Task: estimate the DFT (r2SCAN) result for BaAgGa3 (No. 107) (+2.4% biaxial strain parallel to (001)).
Answer: strain perpendicular to the (001) plane -2.232 %

Task: estimate the DFT-PBEsol result for Mg2Si2PSbAs2 (No. 5).
Answer: mean atomic volume 24 Å³ per atom

Task: estimate the rVV10 result for LaV2Si2C (No. 123).
Answer: mean atomic volume 16 Å³ per atom

Task: estimate the DFT (r2SCAN) result for Ti2Ta3 (R-3m).
Answer: D(E) averaged from about 0.2 eV below to about 0.2 eV above EF 1.627 states/eV per atom, Drude ħω_p (rms average over x, y and z) 5.587 eV, unscreened plasma energy in the basal plane 5.501 eV, ωp ∥ c 5.754 eV, ⟨ρλ⟩ (orientational average) 6.478 10⁻¹⁶ Ω m² and resistivity–mean free path product in the basal plane 6.591 10⁻¹⁶ Ω m²

Task: estimate the PET-OMat-S (machine-learned potential) result for AuCuInGaTeSe3 (No. 1).
Answer: K0 43 GPa

Task: estimate the TM result for Cd3ZnSTe3 (No. 160).
Answer: computed direct gap Eg,dir 0.489 eV

Q: What does DFT (r2SCAN) give for YAgPb2S4 (No. 10)?
A: The wavenumber of the lowest-lying optical phonon at the Brillouin zone centre (negative if imaginary) is 11.12 1/cm, the mean electronic dielectric constant ε∞ is 9.290 and the polarization-averaged long-wavelength refractive index is 3.048.

Q: What does PET-MAD-S 1.6 (machine-learned potential) give for CaTiF6 (C2/m)?
A: The mean atomic volume is 17 Å³ per atom.
Experimentally, CaTiF6 (R-3m) has a volume of 16.99 Å³/atom (diffraction).

Task: estimate the hybrid DFT (HSE06) result for Ba2Cu2Cd2S5 (C2/m) (-2% uniaxial strain along [001]).
Answer: computed direct gap Eg,dir 2.186 eV
In experiments on unstrained Ba2Cu2Cd2S5 (C2/m), the band gap is 2.21 eV (UV-vis diffuse reflectance).

Task: estimate the r2SCAN+D3(BJ) result for Rb2ZrF4Cl2 (C2/m) (remark: doubtful).
Answer: mh* (harmonic average over directions) 6.013 m₀

Task: estimate the hybrid DFT (HSE06) result for Na4Be4As3P (No. 44).
Answer: mean atomic volume 18 Å³ per atom

Q: What does SCAN give for CaTi2Ga4 (No. 139) (remark: doubtful: the average over energy may be far from the value at the Fermi level itself, and can even change the other way)?
A: The D(E) averaged from about 0.2 eV below to about 0.2 eV above EF is 0.789 states/eV per atom.

Task: estimate the DFT-PBEsol result for LiRhIn2 (No. 225) (remark: without LO-TO splitting).
Answer: top zone-centre optical mode 341 1/cm

Task: estimate the PET-OMat-S (machine-learned potential) result for IrPtRu2Ni4Si4 (I4mm).
Answer: ω_max(Γ) of the simulation cell 438.1 1/cm

Task: estimate the DFT (LDA) result for CaAl2La (Fm-3m).
Answer: ΔHf -0.3 eV/atom

Q: What does BEEF-vdW give for AuSbS2 (Pm) (remark: without LO-TO splitting)?
A: The top zone-centre optical mode is 362 1/cm.

Task: estimate the r2SCAN+D3(BJ) result for S (No. 67).
Answer: computed energy band gap 1.2 eV
When S (orthorhombic, Fddd) is measured, the band gap is 2.6 eV.

Q: What does DFT (LDA) give for AlGa2Ge (No. 123)?
A: The computed energy band gap is 0.0 eV.

Task: estimate the TPSS result for TaCo2Al (Fm-3m) (-2.25% uniaxial strain along [110]).
Answer: D(E) averaged from about 0.2 eV below to about 0.2 eV above EF 0.239 states/eV per atom, Fermi velocity averaged over the Fermi surface 4.179 10⁵ m/s, spin polarization around the Fermi energy 97.46 % and largest single-site spin moment (m_max) 1.026 μB
In the lab, unstrained TaCo2Al (Fm-3m) shows an ordered moment of 0.75 μB (for Co).

Task: estimate the DFT (r2SCAN) result for CsRbCaBr4 (No. 107) (lattice parameters set to CsRbCaCl4 values).
Answer: mean nearest-neighbor separation 2.889 Å and average distance from the Br site to its first coordination shell 2.727 Å

Task: estimate the BEEF-vdW result for SrPt2Au3 (No. 191).
Answer: C33 200.9 GPa, C44 40.06 GPa, Poisson's ratio (Hill) 0.333, polycrystalline P-wave velocity 3.293 km/s, transverse elastic wave velocity in the polycrystal 1.648 km/s and Debye temperature from elastic wave velocities 198.3 K

Task: estimate the hybrid DFT (HSE06) result for Pd2Si (P4/nmm) (remark: doubtful: it includes the strain energy of another functional's geometry).
Answer: ΔHf -0.8 eV/atom
As measured, Pd2Si (P-62m) has a formation enthalpy of -240 kJ/mol (298 K).

Q: What does DFT-PBEsol give for NiAu2Zn3 (No. 123)?
A: The wavenumber of the lowest-lying optical phonon at the Brillouin zone centre (negative if imaginary) is 54.30 1/cm.

Q: What does SevenNet-0 (machine-learned potential) give for BaCaAu4Si4 (No. 65)?
A: The transverse elastic wave velocity in the polycrystal is 1.419 km/s and the Debye temperature from elastic wave velocities is 174.3 K.